Calculated properties

According to PBEsol, YWO4Br in P-1 (compare: mixture) has a GGA-PBEsol atomic volume of 17.70 A^3/atom and a PBEsol formation enthalpy ΔHf at 0 K of -2.553 eV atom⁻¹.
At the PBEsol level, barium strontium thorium oxide (BaSrTh2O6) in P21/m (compare: mixture) shows a GGA-PBEsol atomic volume of 17.24 A^3/atom and a PBEsol formation enthalpy ΔHf at 0 K of -3.404 eV atom⁻¹.
At the PBEsol level, Sn3Ge2O10 in P21/c (compare: mixture) shows a GGA-PBEsol atomic volume of 10.86 A^3/atom and a PBEsol formation enthalpy ΔHf at 0 K of -1.684 eV atom⁻¹.
At the PBEsol level, Pa2Ru2Sn intermetallic in P4/mbm (compare: mixture) shows a GGA-PBEsol atomic volume of 20.08 A^3/atom and a PBEsol formation enthalpy ΔHf at 0 K of -0.554 eV atom⁻¹.
At the PBEsol level, CrB-type YSi in Cmcm (compare: elements) shows a GGA-PBEsol atomic volume of 21.07 A^3/atom and a PBEsol formation enthalpy ΔHf at 0 K of -0.930 eV atom⁻¹. In the lab, it shows a formation enthalpy of -135 kJ/mol (298 K).
According to PBEsol, Na2Si3O7 in C2/c (compare: mixture) has a GGA-PBEsol atomic volume of 10.20 A^3/atom and a PBEsol formation enthalpy ΔHf at 0 K of -2.593 eV atom⁻¹.
According to PBEsol, AlBN2 in P21/c (compare: mixture) has a GGA-PBEsol atomic volume of 9.65 A^3/atom and a PBEsol formation enthalpy ΔHf at 0 K of -1.239 eV atom⁻¹.
At the PBEsol level, Zn2Si2BN5 in P21 (compare: mixture) shows a GGA-PBEsol atomic volume of 9.23 A^3/atom and a PBEsol formation enthalpy ΔHf at 0 K of -0.871 eV atom⁻¹.
At the PBEsol level, potassium lithium cadmium sulfide (K8Li8Cd3S11) in I-4m2 (compare: mixture) shows a GGA-PBEsol atomic volume of 21.68 A^3/atom and a PBEsol formation enthalpy ΔHf at 0 K of -1.123 eV atom⁻¹.
At the PBEsol level, La2PtGe6 in Amm2 (compare: mixture) shows a GGA-PBEsol atomic volume of 21.49 A^3/atom and a PBEsol formation enthalpy ΔHf at 0 K of -0.622 eV atom⁻¹.
According to PBEsol, calcium bismuth fluoride (Ca2BiF7) in Imm2 (compare: mixture) has a GGA-PBEsol atomic volume of 12.75 A^3/atom and a PBEsol formation enthalpy ΔHf at 0 K of -3.287 eV atom⁻¹.
At the PBEsol level, lithium silver fluoride (Li2AgF6) in P42/mnm (compare: mixture) shows a GGA-PBEsol atomic volume of 11.34 A^3/atom, a PBEsol formation enthalpy ΔHf at 0 K of -1.811 eV atom⁻¹ and a maximum local magnetic moment (PBEsol) of 0.31 μ_B.
According to PBEsol, magnesium silver antimonide (MgAgSb) in Cmcm (compare: mixture) has a GGA-PBEsol atomic volume of 22.11 A^3/atom and a PBEsol formation enthalpy ΔHf at 0 K of -0.177 eV atom⁻¹. When MgAgSb (I-4c2) is measured, the volume is 22.27 Å³/atom (diffraction).
According to PBEsol, barium yttrium tantalum oxide (Ba2YTaO6) in Fm-3m (compare: mixture) has a GGA-PBEsol atomic volume of 14.88 A^3/atom and a PBEsol formation enthalpy ΔHf at 0 K of -3.263 eV atom⁻¹.
At the PBEsol level, Sr4GeO6 in R-3c (compare: mixture) shows a GGA-PBEsol atomic volume of 14.28 A^3/atom and a PBEsol formation enthalpy ΔHf at 0 K of -2.606 eV atom⁻¹.
At the PBEsol level, spinel CaFe2O4 (compare: mixture) shows a GGA-PBEsol atomic volume of 10.95 A^3/atom, a PBEsol formation enthalpy ΔHf at 0 K of -1.703 eV atom⁻¹ and a maximum local magnetic moment (PBEsol) of 3.03 μ_B. Measurements on CaFe2O4 (Pnma) find a formation enthalpy of -363.37 kcal/mol (298 K).
According to PBEsol, sodium lithium barium fluoride (NaLi2Ba3F9) in P63/mmc (compare: mixture) has a GGA-PBEsol atomic volume of 13.14 A^3/atom and a PBEsol formation enthalpy ΔHf at 0 K of -3.443 eV atom⁻¹.
At the PBEsol level, C15 ScIr2 in Fd-3m (compare: structure) shows a GGA-PBEsol atomic volume of 16.37 A^3/atom and a PBEsol formation enthalpy ΔHf at 0 K of -0.726 eV atom⁻¹. In experiments on ScIr2 (Fd-3m), the volume is 16.53 Å³/atom (diffraction) and the formation enthalpy is -199 kJ/mol (by direct synthesis calorimetry).
According to PBEsol, YPt2Al intermetallic in P63/mmc (compare: mixture) has a GGA-PBEsol atomic volume of 18.24 A^3/atom and a PBEsol formation enthalpy ΔHf at 0 K of -1.166 eV atom⁻¹.
According to PBEsol, MoPt2 intermetallic in Immm (compare: mixture) has a GGA-PBEsol atomic volume of 14.87 A^3/atom and a PBEsol formation enthalpy ΔHf at 0 K of -0.400 eV atom⁻¹. Measurements on it find a volume of 14.77 Å³/atom (diffraction).
At the PBEsol level, KCaO6(O2) in I-4c2 (compare: mixture) shows a GGA-PBEsol atomic volume of 17.11 A^3/atom, a PBEsol formation enthalpy ΔHf at 0 K of -0.825 eV atom⁻¹ and a maximum local magnetic moment (PBEsol) of 0.28 μ_B.
At the PBEsol level, CePt4Al4 intermetallic in I4/mmm (compare: elements) shows a GGA-PBEsol atomic volume of 16.82 A^3/atom, a PBEsol formation enthalpy ΔHf at 0 K of -0.988 eV atom⁻¹ and a maximum local magnetic moment (PBEsol) of 0.00 μ_B.
At the PBEsol level, Ca3HgTl intermetallic in Pmc21 (compare: mixture) shows a GGA-PBEsol atomic volume of 29.96 A^3/atom and a PBEsol formation enthalpy ΔHf at 0 K of -0.464 eV atom⁻¹.
At the PBEsol level, CrAsO4 in I41md (compare: structure) shows a GGA-PBEsol atomic volume of 9.56 A^3/atom, a PBEsol formation enthalpy ΔHf at 0 K of -1.573 eV atom⁻¹ and a maximum local magnetic moment (PBEsol) of 2.11 μ_B. Experimentally, CrAsO4 (phase not stated) has a formation enthalpy of -1062.1 kJ/mol (298.15 K).
According to PBEsol, lithium scandium niobium carbide (LiSc2NbC2) in P63/mmc (compare: elements) has a GGA-PBEsol atomic volume of 15.79 A^3/atom and a PBEsol formation enthalpy ΔHf at 0 K of -0.514 eV atom⁻¹.
According to PBEsol, BaZn2 intermetallic in Imma (compare: mixture) has a GGA-PBEsol atomic volume of 24.41 A^3/atom and a PBEsol formation enthalpy ΔHf at 0 K of -0.180 eV atom⁻¹.
According to PBEsol, yttrium boride (YB12) in Fm-3m (compare: mixture) has a GGA-PBEsol atomic volume of 7.98 A^3/atom and a PBEsol formation enthalpy ΔHf at 0 K of -0.261 eV atom⁻¹. When YB12 (Fm-3m) is measured, the volume is 8.11 Å³/atom (diffraction).
According to PBEsol, ZnPdF6 in R-3 (compare: mixture) has a GGA-PBEsol atomic volume of 12.25 A^3/atom and a PBEsol formation enthalpy ΔHf at 0 K of -1.677 eV atom⁻¹. Experimentally, it has a volume of 12.10 Å³/atom (diffraction).
At the PBEsol level, ScPtSi in P-62m (compare: structure) shows a GGA-PBEsol atomic volume of 15.91 A^3/atom and a PBEsol formation enthalpy ΔHf at 0 K of -1.210 eV atom⁻¹.
According to PBEsol, sodium lithium beryllium nitride (NaLiBe2N2) in Aea2 (compare: mixture) has a GGA-PBEsol atomic volume of 10.88 A^3/atom and a PBEsol formation enthalpy ΔHf at 0 K of -0.760 eV atom⁻¹.
According to PBEsol, lanthanum rhodium boride (LaRh3B2) in P6/mmm (compare: mixture) has a GGA-PBEsol atomic volume of 13.35 A^3/atom and a PBEsol formation enthalpy ΔHf at 0 K of -0.699 eV atom⁻¹. Experiment gives LaRh3B2 (P6/mmm) a volume of 13.63 Å³/atom (diffraction).
At the PBEsol level, BaBeSi in P63/mmc (compare: mixture) shows a GGA-PBEsol atomic volume of 23.31 A^3/atom and a PBEsol formation enthalpy ΔHf at 0 K of -0.190 eV atom⁻¹.